Relaxed structures from a DFT study of Mg on B's site in BAs (F-43m)

They can include metastable forms and reference structures, such as a clean host or a free molecule. Learned potentials proposed many of the starting structures, and made any amorphous part.

A periodic cell (As27B26Mg, charge -1), relaxed in r2SCAN with forces of up to 0.23 eV/Å left:
54
Lattice="-7.1767 0 7.1767 0 7.1767 7.1767 -7.1767 7.1767 0" pbc="T T T"
Mg -7.178 7.179 0.014
As -3.588 3.589 3.585
As -5.982 5.984 3.577
As -8.37 8.371 3.578
B -9.567 4.787 4.79
B -4.787 4.789 4.789
B -7.176 7.178 4.784
B -9.565 9.567 4.789
B -4.785 9.569 4.79
As -5.981 3.583 5.979
As -8.37 5.983 5.98
As -3.582 5.982 5.979
As -10.77 8.373 5.979
As -5.982 8.372 5.981
As -8.371 10.772 5.98
B -7.176 4.783 7.18
B -9.571 7.178 7.181
B -4.782 7.177 7.181
B -11.929 9.603 7.193
B -7.176 9.573 7.181
B -9.599 11.929 7.194
As -8.37 3.582 8.368
As -10.773 5.982 8.368
As -5.981 5.982 8.371
As -8.371 8.373 8.37
As -3.58 8.373 8.368
As -10.765 10.766 8.352
As -5.982 10.775 8.368
As -13.022 8.507 8.5
As -8.505 13.026 8.499
B -9.565 4.788 9.568
B -11.932 7.189 9.602
B -7.176 7.178 9.574
B -14.341 9.596 9.599
B -9.567 9.569 9.573
B -4.788 9.567 9.567
B -7.188 11.936 9.598
B -11.961 11.964 9.574
B -9.596 14.343 9.601
As -8.37 5.982 10.77
As -10.762 8.357 10.765
As -5.981 8.372 10.77
As -13.174 10.768 10.764
As -8.354 10.764 10.765
As -10.767 13.176 10.766
B -9.595 7.198 11.937
B -7.196 9.596 11.94
B -14.331 11.935 11.941
B -11.934 14.334 11.939
As -8.498 8.5 13.022
As -13.032 13.033 13.026
As -10.764 10.766 13.167
B -9.589 9.592 14.335
B -11.939 11.939 14.335

A periodic cell (As27B26Mg, charge +1), relaxed in r2SCAN with forces of up to 0.22 eV/Å left:
54
Lattice="-7.1767 0 7.1767 0 7.1767 7.1767 -7.1767 7.1767 0" pbc="T T T"
Mg -7.175 7.179 0.094
As -3.588 3.589 3.585
As -5.983 5.985 3.592
As -8.37 8.37 3.592
B -2.39 2.393 4.777
B -4.785 4.785 4.777
B -7.176 7.177 4.779
As -5.99 3.594 5.974
As -8.373 5.981 5.98
As -3.592 5.992 5.972
As -10.76 8.363 5.973
As -5.98 8.374 5.98
As -8.362 10.762 5.973
B -4.772 2.405 7.125
B -2.403 4.775 7.124
B -7.177 4.788 7.172
B -9.566 7.177 7.172
B -4.787 7.178 7.172
B -7.175 9.567 7.172
As -8.373 3.592 8.363
As -10.762 5.979 8.364
As -5.983 5.985 8.371
As -8.369 8.37 8.371
As -3.591 8.376 8.364
As -10.764 10.767 8.39
As -5.979 10.764 8.363
As -12.964 8.564 8.568
As -8.563 12.969 8.566
B -7.18 2.425 9.584
B -9.566 4.787 9.563
B -4.793 4.795 9.563
B -11.927 7.17 9.586
B -7.176 7.178 9.565
B -2.425 7.185 9.585
B -9.559 9.561 9.563
B -4.786 9.568 9.563
B -7.172 11.931 9.583
As -8.369 5.983 10.767
As -10.749 8.364 10.784
As -5.983 8.371 10.766
As -13.167 10.778 10.782
As -8.361 10.755 10.781
As -10.78 13.168 10.784
B -7.162 4.77 11.932
B -9.584 7.187 11.932
B -4.768 7.169 11.932
B -7.189 9.586 11.931
B -11.958 9.572 11.956
B -9.571 11.96 11.955
As -8.48 8.486 13.056
As -13.048 13.047 13.056
As -10.764 10.766 13.175
B -9.591 9.592 14.326
B -11.938 11.94 14.326

A periodic cell (As27B26Mg, charge +1, atomic moments summing to 1.3 μB), relaxed in r2SCAN with forces of up to 0.21 eV/Å left:
54
Lattice="-7.1767 0 7.1767 0 7.1767 7.1767 -7.1767 7.1767 0" pbc="T T T"
Mg -7.176 7.178 0.051
B -2.418 0.022 2.413
B -4.785 2.393 2.393
B -0.016 2.42 2.413
B -7.16 4.759 2.412
B -4.758 7.157 2.413
As -3.588 3.589 3.584
As -5.981 5.982 3.594
As -8.371 8.373 3.594
B -4.766 0.007 4.761
B -2.393 2.396 4.785
B -9.567 4.787 4.786
B -4.783 4.783 4.785
B -7.176 7.178 4.785
B -4.785 9.569 4.786
As -5.986 3.594 5.977
As -8.371 5.982 5.979
As -3.592 5.987 5.978
As -10.759 8.369 5.978
As -5.981 8.373 5.979
As -8.366 10.761 5.977
B -4.758 2.421 7.154
B -7.176 4.788 7.177
B -2.417 4.758 7.154
B -9.566 7.177 7.177
B -4.786 7.178 7.177
B -7.176 9.568 7.177
As -8.374 3.594 8.365
As -10.759 5.978 8.365
As -5.982 5.984 8.369
As -8.37 8.371 8.369
As -3.593 8.377 8.365
As -10.765 10.766 8.371
As -5.978 10.761 8.365
As -12.978 8.553 8.556
As -8.551 12.98 8.556
B -9.567 4.786 9.57
B -4.789 4.791 9.565
B -7.176 7.178 9.567
B -9.563 9.565 9.565
As -8.368 5.983 10.761
As -10.758 8.369 10.77
As -5.983 8.372 10.76
As -13.163 10.77 10.768
As -8.366 10.762 10.768
As -10.771 13.163 10.77
B -7.175 4.767 11.937
B -9.586 7.172 11.937
B -7.177 9.589 11.937
As -8.512 8.517 13.019
As -13.017 13.016 13.019
As -10.764 10.766 13.166
B -9.589 9.591 14.346
B -11.94 11.941 14.346

A periodic cell (As27B26Mg, charge +3), relaxed in r2SCAN with forces of up to 0.22 eV/Å left:
54
Lattice="-7.1767 0 7.1767 0 7.1767 7.1767 -7.1767 7.1767 0" pbc="T T T"
B -2.408 2.408 0.004
B -4.768 4.771 0.004
Mg -7.175 7.181 0.059
B -2.406 0.041 2.394
B -4.781 2.397 2.392
B -0.033 2.411 2.397
B -7.143 4.768 2.397
B -2.394 4.782 2.392
B -4.769 7.137 2.395
As -3.588 3.589 3.589
As -5.983 5.984 3.607
As -8.37 8.371 3.607
B -4.774 0.033 4.759
B -7.155 2.404 4.758
B -2.394 2.398 4.78
B -9.566 4.787 4.782
B -4.781 4.781 4.78
B -0.019 4.775 4.758
B -2.402 7.145 4.76
B -7.176 7.178 4.782
B -4.787 9.568 4.782
As -5.986 3.603 5.982
As -8.371 5.983 5.983
As -3.599 5.986 5.983
As -10.753 8.368 5.982
As -5.982 8.372 5.983
As -8.366 10.753 5.982
B -4.766 2.412 7.134
B -2.409 4.766 7.134
B -7.177 4.791 7.171
B -9.564 7.177 7.172
B -4.788 7.178 7.171
B -7.175 9.566 7.172
As -8.373 3.605 8.366
As -10.749 5.979 8.365
As -5.986 5.989 8.367
As -8.366 8.367 8.367
As -3.603 8.376 8.366
As -10.764 10.766 8.399
As -5.979 10.751 8.366
As -12.948 8.584 8.596
As -8.578 12.95 8.593
B -4.796 4.797 9.556
B -7.176 7.178 9.559
B -9.556 9.559 9.556
As -8.368 5.982 10.752
As -10.751 8.385 10.779
As -5.984 8.373 10.751
As -13.151 10.775 10.776
As -8.378 10.757 10.776
As -10.778 13.147 10.779
As -8.532 8.539 13.003
As -12.997 12.994 13.004
As -10.765 10.766 13.17

A periodic cell (As27B26Mg, atomic moments summing to 0.7 μB), relaxed in r2SCAN with forces of up to 0.25 eV/Å left:
54
Lattice="-7.1767 0 7.1767 0 7.1767 7.1767 -7.1767 7.1767 0" pbc="T T T"
Mg -7.176 7.178 0.043
B -2.423 0.004 2.42
As -3.588 3.589 3.585
As -5.982 5.984 3.588
As -8.37 8.371 3.588
B -4.786 4.786 4.784
B -7.176 7.178 4.786
B -9.566 9.57 4.784
As -5.987 3.59 5.975
As -8.374 5.98 5.978
As -3.589 5.988 5.975
As -10.763 8.367 5.975
As -5.979 8.375 5.978
As -8.365 10.766 5.975
B -4.763 2.416 7.156
B -7.176 4.787 7.177
B -2.413 4.763 7.156
B -9.567 7.178 7.177
B -4.785 7.178 7.177
B -7.176 9.568 7.177
As -8.372 3.588 8.363
As -10.766 5.981 8.364
As -5.981 5.982 8.372
As -8.371 8.373 8.372
As -3.586 8.375 8.364
As -10.764 10.766 8.37
As -5.98 10.768 8.363
As -12.995 8.535 8.542
As -8.534 12.998 8.542
B -7.176 2.424 9.594
B -9.566 4.787 9.565
B -4.788 4.79 9.57
B -11.929 7.175 9.596
B -7.176 7.178 9.57
B -9.564 9.566 9.57
B -4.786 9.569 9.565
B -7.176 11.932 9.594
As -8.371 5.982 10.765
As -10.756 8.359 10.774
As -5.981 8.373 10.765
As -13.172 10.773 10.773
As -8.356 10.759 10.773
As -10.772 13.174 10.774
B -9.59 7.191 11.934
B -7.192 9.59 11.936
B -14.337 11.942 11.936
B -11.939 14.342 11.935
B -11.958 9.572 11.961
B -9.57 11.96 11.961
As -8.491 8.493 13.037
As -13.038 13.039 13.037
As -10.764 10.766 13.172
B -9.59 9.592 14.331
B -11.939 11.94 14.331

A periodic cell (As27B26Mg, charge +2, atomic moments summing to 0.6 μB), relaxed in r2SCAN with forces of up to 0.21 eV/Å left:
54
Lattice="-7.1767 0 7.1767 0 7.1767 7.1767 -7.1767 7.1767 0" pbc="T T T"
Mg -7.176 7.178 0.079
B -2.416 0.025 2.402
B -4.784 2.394 2.389
B -0.019 2.418 2.401
B -7.157 4.761 2.401
B -4.759 7.153 2.402
As -3.588 3.589 3.587
As -5.982 5.984 3.6
As -8.37 8.371 3.6
B -4.77 0.014 4.756
B -2.393 2.396 4.779
B -4.783 4.782 4.779
B -7.176 7.178 4.78
As -5.988 3.599 5.978
As -8.373 5.982 5.981
As -3.597 5.989 5.978
As -10.755 8.366 5.978
As -5.98 8.374 5.981
As -8.364 10.757 5.978
B -4.768 2.41 7.128
B -2.407 4.769 7.128
B -7.178 4.789 7.172
B -9.565 7.176 7.172
B -4.787 7.179 7.172
B -7.174 9.567 7.172
As -8.374 3.598 8.365
As -10.756 5.978 8.365
As -5.984 5.986 8.368
As -8.369 8.37 8.369
As -3.596 8.378 8.365
As -10.764 10.766 8.395
As -5.977 10.758 8.366
As -12.957 8.574 8.579
As -8.572 12.959 8.578
B -9.568 4.785 9.566
B -4.795 4.796 9.561
B -7.176 7.178 9.561
B -9.558 9.56 9.561
As -8.368 5.983 10.759
As -10.751 8.373 10.782
As -5.984 8.372 10.759
As -13.161 10.776 10.779
As -8.368 10.756 10.779
As -10.778 13.16 10.781
B -7.181 4.771 11.933
B -9.582 7.165 11.933
B -7.171 9.584 11.933
B -11.96 9.571 11.956
B -9.569 11.961 11.956
As -8.505 8.511 13.029
As -13.023 13.021 13.029
As -10.764 10.766 13.174
B -9.588 9.589 14.342
B -11.941 11.943 14.341

A periodic cell (As64B63Mg, atomic moments summing to 0.7 μB), relaxed in r2SCAN with forces of up to 0.11 eV/Å left:
128
Lattice="-9.5689 0 9.5689 0 9.5689 9.5689 -9.5689 9.5689 0" pbc="T T T"
B -4.785 4.783 0
B -2.426 0.003 2.425
B -4.783 2.392 2.39
As -3.586 3.588 3.585
As -5.981 5.982 3.586
As -8.373 8.377 3.587
As -10.758 10.766 3.585
B -4.784 0.009 4.783
B -2.39 2.39 4.782
B -9.566 4.782 4.783
B -4.784 4.784 4.784
B -0.003 4.784 4.785
B -11.957 7.178 4.787
B -7.179 7.179 4.782
B -9.568 9.569 4.784
B -7.176 11.962 4.784
As -5.982 3.587 5.982
As -8.373 5.983 5.98
As -3.587 5.982 5.98
As -10.763 8.375 5.981
As -5.982 8.373 5.979
As -13.155 10.765 5.981
As -8.373 10.764 5.979
As -10.765 13.153 5.979
B -7.144 0.002 7.143
B -11.962 4.792 7.175
B -7.18 4.785 7.178
B -2.391 4.782 7.175
B -14.349 7.178 7.178
B -9.569 7.178 7.177
B -4.784 7.18 7.177
B -11.96 9.568 7.177
B -7.176 9.57 7.176
B -14.354 11.958 7.177
B -9.567 11.959 7.176
B -4.787 11.963 7.175
B -7.177 14.351 7.176
As -8.376 3.588 8.374
As -10.765 5.983 8.372
As -5.983 5.984 8.37
As -13.157 8.375 8.373
As -8.372 8.374 8.37
As -3.589 8.378 8.371
As -15.552 10.767 8.379
As -10.765 10.765 8.371
As -5.98 10.764 8.372
As -13.155 13.152 8.369
As -8.374 13.154 8.372
As -10.765 15.543 8.371
B -9.568 4.789 9.568
B -4.783 4.784 9.562
B -11.96 7.179 9.567
B -7.178 7.179 9.568
B -14.352 9.57 9.569
B -9.569 9.569 9.568
B -4.785 9.569 9.568
B -16.704 12.01 9.585
B -11.96 11.959 9.569
B -7.177 11.959 9.567
B -9.569 14.352 9.569
B -12.006 16.702 9.573
Mg -9.569 19.121 9.571
As -10.762 3.589 10.76
As -13.156 5.983 10.762
As -8.373 5.983 10.763
As -15.549 8.377 10.763
As -10.766 8.374 10.764
As -5.982 8.375 10.763
As -13.158 10.765 10.765
As -8.373 10.765 10.764
As -3.587 10.767 10.757
As -15.526 13.183 10.758
As -10.765 13.154 10.764
As -5.981 13.154 10.763
As -13.185 15.519 10.757
As -8.372 15.542 10.763
As -17.795 10.909 10.911
As -10.927 17.762 10.927
B -11.959 4.786 11.956
B -7.177 4.79 11.96
B -14.354 7.179 11.957
B -9.569 7.179 11.959
B -4.787 7.177 11.956
B -16.702 9.588 12.003
B -11.96 9.57 11.96
B -7.178 9.569 11.959
B -19.12 12.01 12.001
B -14.353 11.962 11.96
B -9.569 11.959 11.96
B -11.961 14.351 11.96
B -7.175 14.351 11.96
B -9.575 16.702 12.005
As -10.766 5.982 13.153
As -13.157 8.373 13.154
As -8.374 8.375 13.155
As -15.525 10.757 13.181
As -10.766 10.765 13.157
As -5.982 10.766 13.153
As -17.947 13.182 13.179
As -13.158 13.155 13.154
As -8.371 13.154 13.155
As -15.55 15.548 13.153
As -10.76 15.519 13.184
As -13.178 17.938 13.176
B -7.179 7.177 14.347
B -11.963 11.963 14.35
B -11.959 7.179 14.352
B -14.352 9.571 14.353
B -9.569 9.57 14.352
B -7.178 11.959 14.353
B -14.354 14.355 14.352
As -10.765 8.377 15.547
As -13.181 10.76 15.525
As -8.379 10.767 15.55
As -15.551 13.155 15.547
As -10.763 13.182 15.526
As -17.946 15.521 15.521
As -13.157 15.55 15.547
As -15.53 17.939 15.527
B -12.003 9.589 16.701
B -9.588 12.008 16.702
B -19.131 16.704 16.7
As -10.91 10.908 17.795
As -17.786 17.768 17.783
As -13.179 13.181 17.942
As -15.522 15.521 17.944
B -12.003 12.008 19.118
B -16.702 16.704 19.13

A periodic cell (As64B63Mg, charge -1), relaxed in r2SCAN:
128
Lattice="-9.5689 0 9.5689 0 9.5689 9.5689 -9.5689 9.5689 0" pbc="T T T"
As -3.587 3.587 3.586
As -5.982 5.981 3.586
As -8.374 8.375 3.581
As -10.763 10.763 3.583
B -4.785 4.784 4.783
B -11.962 7.177 4.786
B -7.18 7.181 4.781
B -9.568 9.569 4.782
B -11.957 11.958 4.782
B -7.177 11.962 4.785
As -5.981 3.586 5.98
As -8.371 5.979 5.976
As -3.587 5.981 5.98
As -10.763 8.374 5.98
As -5.979 8.371 5.978
As -13.16 10.766 5.976
As -8.374 10.764 5.981
As -10.766 13.16 5.977
B -11.961 4.786 7.176
B -7.18 4.783 7.178
B -14.35 7.177 7.174
B -9.567 7.176 7.174
B -4.783 7.18 7.179
B -11.962 9.571 7.174
B -7.176 9.568 7.175
B -14.354 11.957 7.178
B -9.57 11.963 7.175
B -4.786 11.961 7.176
B -11.958 14.354 7.179
B -7.176 14.351 7.175
As -8.374 3.584 8.374
As -10.764 5.982 8.373
As -5.978 5.978 8.37
As -13.156 8.374 8.373
As -8.372 8.372 8.372
As -3.583 8.375 8.374
As -15.553 10.763 8.374
As -10.765 10.765 8.371
As -5.982 10.764 8.373
As -13.159 13.16 8.37
As -8.374 13.157 8.374
As -10.763 15.554 8.373
B -9.569 4.784 9.568
B -11.962 7.176 9.569
B -7.175 7.175 9.567
B -14.353 9.57 9.568
B -9.569 9.569 9.568
B -4.784 9.568 9.568
B -16.701 12.006 9.585
B -11.962 11.963 9.566
B -7.176 11.963 9.569
B -14.353 14.354 9.571
B -9.57 14.355 9.568
B -12.007 16.7 9.585
Mg -9.568 19.135 9.567
As -10.763 3.584 10.762
As -13.159 5.978 10.766
As -8.373 5.98 10.763
As -15.554 8.376 10.761
As -10.765 8.372 10.765
As -5.981 8.372 10.763
As -13.156 10.765 10.763
As -8.372 10.765 10.765
As -3.584 10.762 10.762
As -15.525 13.182 10.756
As -10.765 13.157 10.764
As -5.978 13.16 10.765
As -13.182 15.524 10.757
As -8.375 15.556 10.761
As -17.792 10.916 10.913
As -10.918 17.789 10.916
B -11.958 4.784 11.957
B -7.176 4.785 11.961
B -14.355 7.181 11.956
B -9.569 7.175 11.961
B -4.787 7.176 11.962
B -16.701 9.589 12.004
B -11.962 9.568 11.961
B -7.175 9.57 11.961
B -19.12 12.005 12.004
B -14.352 11.963 11.96
B -9.568 11.963 11.961
B -4.783 11.958 11.956
B -11.963 14.351 11.961
B -7.181 14.355 11.955
B -9.587 16.701 12.005
B -12.005 19.121 12.004
As -10.766 5.979 13.158
As -13.159 8.371 13.158
As -8.374 8.374 13.155
As -15.524 10.759 13.181
As -10.764 10.765 13.155
As -5.977 10.766 13.158
As -17.95 13.181 13.181
As -13.156 13.156 13.155
As -8.371 13.16 13.158
As -15.551 15.549 13.155
As -10.758 15.525 13.181
As -13.181 17.949 13.18
B -7.175 7.176 14.349
B -11.957 7.181 14.354
B -14.353 9.572 14.352
B -9.569 9.569 14.352
B -11.962 11.962 14.351
B -7.18 11.957 14.353
B -19.133 14.354 14.353
B -14.353 14.353 14.354
B -9.572 14.354 14.352
B -14.354 19.133 14.352
As -13.182 10.758 15.523
As -10.757 13.181 15.524
As -17.947 15.525 15.524
As -15.526 17.949 15.524
As -10.762 8.376 15.553
As -8.375 10.762 15.553
As -15.551 13.155 15.55
As -13.155 15.55 15.551
B -12.005 9.587 16.7
B -9.587 12.006 16.701
B -19.12 16.701 16.699
B -16.701 19.121 16.7
As -10.913 10.914 17.792
As -17.789 17.79 17.787
As -13.181 13.181 17.949
As -15.524 15.525 17.946
B -12.005 12.005 19.119
B -14.354 14.354 19.133
B -16.7 16.702 19.118

A periodic cell (As27B26Mg, charge +1), relaxed in HSE06:
54
Lattice="-7.1767 0 7.1767 0 7.1767 7.1767 -7.1767 7.1767 0" pbc="T T T"
Mg -7.176 7.178 0.093
As -3.588 3.59 3.577
As -5.983 5.986 3.592
As -8.369 8.37 3.592
B -2.392 2.395 4.775
B -4.784 4.784 4.776
B -7.176 7.178 4.78
As -5.992 3.597 5.969
As -8.373 5.981 5.974
As -3.596 5.994 5.968
As -10.756 8.362 5.968
As -5.979 8.375 5.974
As -8.36 10.759 5.969
B -4.773 2.404 7.119
B -2.402 4.775 7.119
B -7.178 4.79 7.171
B -9.565 7.175 7.171
B -4.787 7.18 7.171
B -7.174 9.566 7.171
As -8.373 3.594 8.358
As -10.759 5.977 8.358
As -5.985 5.987 8.363
As -8.367 8.368 8.363
As -3.593 8.378 8.358
As -10.764 10.766 8.405
As -5.979 10.761 8.358
As -12.945 8.583 8.592
As -8.583 12.949 8.592
B -7.182 2.431 9.588
B -9.564 4.788 9.563
B -4.798 4.8 9.567
B -11.921 7.167 9.59
B -7.176 7.178 9.563
B -2.431 7.189 9.59
B -9.554 9.556 9.567
B -4.788 9.568 9.563
B -7.17 11.924 9.588
As -8.367 5.984 10.761
As -10.745 8.364 10.788
As -5.985 8.371 10.761
As -13.167 10.782 10.786
As -8.362 10.75 10.786
As -10.784 13.168 10.787
B -7.166 4.772 11.933
B -9.582 7.182 11.933
B -4.771 7.174 11.933
B -7.186 9.583 11.933
B -11.955 9.574 11.957
B -9.573 11.958 11.957
As -8.491 8.495 13.048
As -13.038 13.037 13.048
As -10.764 10.766 13.176
B -9.593 9.595 14.33
B -11.936 11.938 14.33

A periodic cell (As27B26Mg, net moment 1 μB), relaxed in HSE06:
54
Lattice="-7.1767 0 7.1767 0 7.1767 7.1767 -7.1767 7.1767 0" pbc="T T T"
Mg -7.176 7.178 0.048
B -2.428 0.006 2.425
B -7.173 4.75 2.422
B -4.748 7.173 2.425
As -3.588 3.59 3.579
As -5.982 5.984 3.588
As -8.37 8.371 3.588
B -2.391 2.394 4.785
B -4.784 4.785 4.785
B -7.176 7.178 4.787
As -5.989 3.591 5.972
As -8.374 5.981 5.976
As -3.588 5.99 5.972
As -10.764 8.366 5.972
As -5.978 8.375 5.976
As -8.363 10.765 5.972
B -4.763 2.415 7.153
B -7.176 4.788 7.177
B -2.412 4.764 7.153
B -9.567 7.177 7.177
B -4.785 7.178 7.177
B -7.176 9.568 7.177
As -8.372 3.589 8.36
As -10.766 5.98 8.361
As -5.982 5.984 8.367
As -8.37 8.371 8.367
As -3.587 8.375 8.361
As -10.764 10.766 8.374
As -5.98 10.767 8.36
As -12.984 8.546 8.559
As -8.545 12.986 8.559
B -7.179 2.428 9.599
B -9.564 4.789 9.565
B -4.79 4.792 9.57
B -7.176 7.178 9.568
B -9.562 9.564 9.57
B -4.788 9.567 9.565
As -8.369 5.984 10.763
As -10.754 8.361 10.774
As -5.983 8.372 10.763
As -13.171 10.775 10.773
As -8.358 10.757 10.773
As -10.775 13.172 10.775
B -9.589 7.19 11.934
B -7.19 9.591 11.935
B -14.339 11.941 11.935
B -11.94 14.343 11.934
B -11.958 9.573 11.962
B -9.571 11.96 11.962
As -8.501 8.504 13.029
As -13.028 13.028 13.029
As -10.764 10.766 13.17
B -9.593 9.596 14.335
B -11.936 11.937 14.335

A periodic cell (As27B26Mg, charge -1), relaxed in HSE06:
54
Lattice="-7.1767 0 7.1767 0 7.1767 7.1767 -7.1767 7.1767 0" pbc="T T T"
Mg -7.177 7.178 0.015
As -3.588 3.59 3.581
As -5.984 5.986 3.579
As -8.368 8.37 3.579
B -9.569 4.784 4.79
B -4.787 4.789 4.788
B -7.176 7.178 4.789
B -9.565 9.567 4.788
B -4.783 9.571 4.79
As -5.981 3.585 5.979
As -8.373 5.981 5.979
As -3.582 5.982 5.978
As -10.77 8.373 5.978
As -5.979 8.374 5.979
As -8.371 10.771 5.979
B -7.174 4.786 7.181
B -9.57 7.179 7.181
B -4.782 7.176 7.181
B -11.929 9.604 7.193
B -7.178 9.57 7.181
B -9.6 11.928 7.193
As -8.367 3.582 8.365
As -10.773 5.986 8.366
As -5.978 5.981 8.372
As -8.373 8.375 8.372
As -3.579 8.37 8.366
As -10.764 10.766 8.351
As -5.984 10.774 8.365
As -13.016 8.515 8.508
As -8.513 13.017 8.508
B -9.564 4.789 9.565
B -11.932 7.189 9.605
B -7.176 7.178 9.573
B -14.342 9.599 9.602
B -9.569 9.57 9.576
B -4.788 9.566 9.565
B -7.187 11.933 9.602
B -11.96 11.962 9.576
B -9.597 14.344 9.605
As -8.371 5.983 10.767
As -10.762 8.356 10.766
As -5.981 8.373 10.767
As -13.174 10.769 10.766
As -8.354 10.763 10.766
As -10.767 13.176 10.767
B -9.595 7.196 11.937
B -7.194 9.597 11.939
B -14.335 11.935 11.939
B -11.933 14.336 11.937
As -8.507 8.509 13.015
As -13.023 13.023 13.016
As -10.764 10.766 13.17
B -9.591 9.594 14.338
B -11.938 11.938 14.338

A periodic cell (As27B26Mg, charge +3), relaxed in HSE06:
54
Lattice="-7.1767 0 7.1767 0 7.1767 7.1767 -7.1767 7.1767 0" pbc="T T T"
B -2.409 2.409 0.011
B -4.767 4.77 0.011
Mg -7.176 7.179 0.062
B -2.409 0.048 2.396
B -4.782 2.397 2.394
B -0.036 2.413 2.4
B -7.139 4.766 2.399
B -2.393 4.781 2.394
B -4.766 7.131 2.396
As -3.588 3.589 3.584
As -5.983 5.984 3.61
As -8.369 8.371 3.61
B -4.775 0.041 4.76
B -7.152 2.403 4.759
B -2.395 2.4 4.78
B -9.568 4.786 4.786
B -4.78 4.778 4.78
B -0.023 4.776 4.759
B -2.4 7.138 4.76
B -7.176 7.178 4.784
B -4.784 9.57 4.786
As -5.989 3.606 5.978
As -8.37 5.984 5.977
As -3.606 5.988 5.979
As -10.747 8.368 5.979
As -5.982 8.371 5.977
As -8.363 10.749 5.978
B -4.767 2.411 7.126
B -2.408 4.768 7.126
B -7.178 4.792 7.171
B -9.561 7.176 7.171
B -4.791 7.179 7.171
B -7.174 9.563 7.171
As -8.372 3.61 8.361
As -10.742 5.978 8.361
As -5.988 5.99 8.36
As -8.364 8.365 8.36
As -3.61 8.378 8.361
As -5.98 10.745 8.361
As -10.764 10.766 8.407
As -12.921 8.61 8.625
As -8.607 12.923 8.623
B -4.8 4.8 9.556
B -7.176 7.178 9.557
B -9.552 9.556 9.556
As -8.366 5.982 10.743
As -5.986 8.373 10.743
As -10.746 8.391 10.782
As -13.148 10.778 10.779
As -8.381 10.755 10.779
As -10.783 13.141 10.782
As -8.549 8.554 12.99
As -12.981 12.979 12.991
As -10.764 10.766 13.172

A periodic cell (As27B26Mg, charge +2, net moment 1 μB), relaxed in HSE06:
54
Lattice="-7.1767 0 7.1767 0 7.1767 7.1767 -7.1767 7.1767 0" pbc="T T T"
Mg -7.176 7.178 0.078
B -2.421 0.029 2.405
B -0.02 2.423 2.406
B -7.155 4.755 2.406
B -4.754 7.15 2.405
As -3.588 3.59 3.58
As -5.983 5.985 3.6
As -8.369 8.37 3.6
B -4.772 0.019 4.758
B -2.393 2.397 4.776
B -4.782 4.782 4.776
B -7.176 7.178 4.782
B -2.404 7.16 4.758
As -5.99 3.603 5.973
As -8.372 5.982 5.976
As -3.601 5.99 5.973
As -10.751 8.365 5.973
As -5.98 8.373 5.976
As -8.362 10.753 5.973
B -4.768 2.41 7.121
B -2.408 4.769 7.121
B -7.178 4.792 7.171
B -9.563 7.176 7.171
B -4.789 7.18 7.171
B -7.174 9.564 7.171
As -8.373 3.602 8.36
As -10.751 5.978 8.36
As -5.986 5.988 8.362
As -8.366 8.367 8.362
As -3.601 8.377 8.36
As -10.764 10.766 8.407
As -5.979 10.754 8.36
As -12.933 8.597 8.605
As -8.596 12.935 8.605
B -9.567 4.785 9.566
B -4.799 4.8 9.562
B -7.176 7.178 9.56
B -9.553 9.556 9.562
B -4.785 9.571 9.566
As -8.367 5.983 10.753
As -10.746 8.377 10.786
As -5.985 8.372 10.753
As -13.158 10.78 10.783
As -8.371 10.753 10.783
As -10.783 13.156 10.786
B -7.184 4.772 11.934
B -7.168 9.583 11.934
B -11.958 9.572 11.96
B -9.57 11.96 11.96
As -8.518 8.524 13.02
As -13.01 13.008 13.02
As -10.764 10.766 13.175
B -9.59 9.591 14.348
B -11.939 11.941 14.348

A periodic cell (As27B26Mg, charge +1, net moment 2 μB), relaxed in HSE06:
54
Lattice="-7.1767 0 7.1767 0 7.1767 7.1767 -7.1767 7.1767 0" pbc="T T T"
Mg -7.176 7.178 0.05
B -2.422 0.025 2.418
B -4.785 2.393 2.394
B -0.019 2.425 2.418
B -7.157 4.754 2.417
B -4.753 7.154 2.418
As -3.588 3.59 3.582
As -5.982 5.983 3.594
As -8.37 8.372 3.594
B -4.767 0.01 4.761
B -7.174 2.411 4.762
B -2.393 2.396 4.785
B -9.568 4.786 4.787
B -4.782 4.783 4.785
B -7.176 7.178 4.787
B -2.408 7.169 4.761
B -4.784 9.57 4.786
As -5.987 3.597 5.975
As -8.372 5.982 5.975
As -3.594 5.987 5.975
As -10.758 8.368 5.975
As -5.98 8.373 5.975
As -8.365 10.759 5.975
B -9.592 2.418 7.175
B -4.758 2.421 7.151
B -7.176 4.79 7.176
B -2.417 4.758 7.151
B -9.565 7.177 7.176
B -4.787 7.178 7.176
B -7.176 9.565 7.176
As -8.373 3.598 8.361
As -10.756 5.979 8.361
As -5.983 5.986 8.364
As -8.369 8.37 8.364
As -3.596 8.377 8.361
As -10.764 10.766 8.374
As -5.979 10.758 8.361
As -12.963 8.569 8.575
As -8.565 12.964 8.575
B -9.567 4.786 9.57
B -4.792 4.792 9.565
B -7.176 7.178 9.566
B -9.561 9.563 9.565
As -8.368 5.984 10.756
As -10.754 8.371 10.772
As -5.984 8.372 10.756
As -13.162 10.775 10.77
As -8.367 10.758 10.77
As -10.775 13.161 10.772
B -7.178 4.768 11.938
As -8.524 8.529 13.011
As -13.005 13.003 13.011
As -10.764 10.766 13.165
B -11.937 11.937 14.351
